Formula, Space group, experimental value, Theory, Volume [Å³/atom]
CrLa3N3Sb, P63/m, -, r2SCAN+rVV10, 20.5
AcInNa2, Fm-3m, -, r2SCAN, 29.9
F5MnNa2, P-1, -, r2SCAN+U+rVV10, 12.5
Rb3S4Sb, Cmc21, Rb3S4Sb (Pnma): volume 32.73 Å³/atom (diffraction), r2SCAN, 33.1
H4INO3, R3, -, r2SCAN+D4, 10.3
RbTlTe, P31m, -, r2SCAN+rVV10, 38.8
Cl5CrTl3, P4bm, -, r2SCAN+U+rVV10, 28.2
lithium scandium tetrafluoride, I41/a, -, r2SCAN, 10.3
N3Zr4, R-3m, -, r2SCAN, 13.9
copper carbodiimide, Cmcm, volume 10.86 Å³/atom (diffraction), r2SCAN+rVV10, 10.6
Ba2O4V, P21/c, -, r2SCAN+U, 17.3
vacancy-ordered double perovskite rubidium hexabromopalladate, -, volume 27.94 Å³/atom (diffraction), optB86b-vdW, 30.6
Fe2O3, R-3, Fe2O3 (R-3c): volume 10.09 Å³/atom (diffraction), r2SCAN, 10.5
As2Cs2Ni, Ibam, -, r2SCAN, 34.7
LiFeH2, R-3m, -, r2SCAN, 7.6
V3O5, Cmc21, V3O5 (C2/c): volume 10.17 Å³/atom (diffraction), r2SCAN+U, 11.2
BLiSi, F-43m, -, r2SCAN, 10.4
Ga12Gd4Pt, Im-3m, -, r2SCAN, 18.8
AsRhTi, Pnma, volume 14.88 Å³/atom (diffraction), PBE, 15.2
As2NaPtRb, Pbcm, -, r2SCAN, 32.7
Cs2N2SZn3, P21, -, r2SCAN, 25.0
Ca2CrO6Os, P21/m, -, r2SCAN, 11.1
Ba3TiS5, P63/mcm, Ba3TiS5 (I4/mcm): volume 27.40 Å³/atom (diffraction), r2SCAN+rVV10, 24.5
ZrB2, I41/amd, ZrB2 (P6/mmm): volume 10.18 Å³/atom (diffraction), PBE, 10.3
AsKLi6Se2, R-3m, -, r2SCAN, 18.2
SrCaP2Se6, R3, -, r2SCAN+rVV10, 27.6
C2H4N3S2Br, P-1, -, r2SCAN+D4, 13.9
RbLiAl2Se4, Ima2, -, HSEsol, 31.1
LiBaPO4, P63, -, HSE06, 14.1
Ba2CoO6Ta, C2/m, -, r2SCAN+U, 13.8
GdIr4Zn, P-6m2, -, r2SCAN, 17.0
α-NaFeO2-type BiKSe2, -, "volume 30.22 Å³/atom (298 K, diffraction)", r2SCAN+rVV10, 30.0